Formula & Space group & Case & Method & Remark & Result & measured \\
\hline
Cs2SnBrClI4 & I4mm, #107 & +1.5% biaxial strain parallel to (001) & PET-OMat-S+D3(BJ) (machine-learned potential) & - & V/N 41.7 Å³ per atom & - \\
HfZrO4 & Pmn21 & at 20 GPa & SCAN & - & computed minimum direct band gap 4.851 eV & - \\
B3Al2Sb5 & I-4m2, #119 & -0.5% biaxial strain parallel to (001) & CHGNet 0.3.0 (machine-learned potential) & doubtful: it relaxed to a cell whose proportions differ from the given one's by over 8% & elastic strain energy 0.148 meV/atom; average of the two in-plane principal stresses (tension taken as positive) -0.151 GPa & - \\
α-lithium metaborate & - & under an applied pressure of 2 GPa & GGA-PBEsol & without LO-TO splitting & highest optical phonon frequency at Γ 1467 cm⁻¹ & - \\
Al4PSbAs2 & I-4, #82 & +1.6% biaxial strain parallel to (110) & GGA-PBEsol & - & hole effective mass (harmonic mean over directions) 0.230 m_0; elastic strain energy 5.192 meV/atom; average of the two in-plane principal stresses (tension taken as positive) 2.205 GPa & - \\
AuAlTe2 & P-3m1, #164 & - & optB88-vdW & - & mean density of states in a window of roughly ±0.2 eV centred on EF 0.394 states/eV per atom; avg. Fermi velocity vF 5.914 10⁵ m/s & - \\
anatase (titania) & - & starting from the anatase phase & revPBE & doubtful: it includes the strain energy of another functional's geometry & heat of formation -2.89 eV/atom & formation enthalpy = -941.4 kJ/mol, or -3.2523 eV/atom (anatase) \\
bazirite (barium zirconium trisilicate) & - & -4.5% biaxial strain parallel to (0001) & DFT-LDA & - & computed minimum direct band gap 4.872 eV & - \\
monoclinic tungstic oxide & P2_1/c, #14 & - & HSE06@PBE & - & computed band-gap energy 2.95 eV & band gap = 2.7 eV (n-type) \\
TaNBr & P-3m1 & - & DFT-LDA & - & computed band-gap energy 0.00 eV & - \\
La2YLuO6 & Pm & - & GGA-PBE & - & V/N 15.3 Å³ per atom & - \\
ZrHf3O8 & P2/m, #10 & - & DFT-LDA & - & effective mass of electrons 0.84 m_0 & - \\
AuCu3-type YTl3 & Pm-3m & - & GGA-PBEsol & doubtful & mean density of states in a window of roughly ±0.2 eV centred on EF 0.450 states/eV per atom & - \\
HfMoS4 & Pm, #6 & - & PBE+D3(BJ) & - & unit-cell parameter a 5.832 Å; b 3.301 Å; length of lattice vector c 6.154 Å; theoretical density 5.934 g/cm3; mean nearest-neighbour distance 2.444 Å; lattice parameter β (conventional cell) 108.0 ° & - \\
Cd3Hg2S3Se2 & R3m & -1.5% biaxial strain in the (0001) plane & HSE06+D3(BJ) & - & computed minimum direct band gap 0.612 eV & - \\
open-framework elemental silicon (Si24) & Cmcm, #63 & under an applied pressure of 8 GPa & PET-MAD-S 1.6 (machine-learned potential) & - & V/N 20.0 Å³ per atom & Si (Fd-3m) at ambient pressure: volume = 20.02 Å³/atom (298 K, diffraction) \\